Computed values

compound	symmetry	case	method	volume [Å³/atom]	lab value
ordered Sn0.25Ge0.625Si0.125	P3m1, no. 156	-	GFN1-xTB (tight binding)	26.0	-
LaAg	Pm-3m, no. 221	-	PBEsol	26.4	volume 26.58 Å³/atom (diffraction)
W2Mo2S3Te5	Pm	+0.75% uniaxial strain along [100]	PET-MAD-S 1.6+D3(BJ) (machine-learned potential)	23.2	-
B19 TiPt	-	-	PET-OMAD-S (machine-learned potential)	15.1	TiPt (Pm-3m): volume 16.26 Å³/atom (diffraction)